Ba4AlSn3 (Pmm2, #25)
functional: DFT-r2SCAN
number of 5p electrons per tin atom in filled states: 3.6
tin 5p band centre (filled states only, Fermi level at zero): -1.76 eV

ZrNb2Mn9 (R-3m, #166)
functional: DFT-r2SCAN
ΔEf: -0.01 eV atom⁻¹

TiMn4Al3 (P4/mmm)
functional: DFT-r2SCAN
interband contribution to ε2 at 3 eV: 13
interband contribution to ε2 at 5 eV: 7.2

NdMn2Si2 (I4/mmm, #139)
functional: DFT-r2SCAN
average volume per atom: 17.8 A^3/atom
measured: volume = 16.80 Å³/atom (diffraction)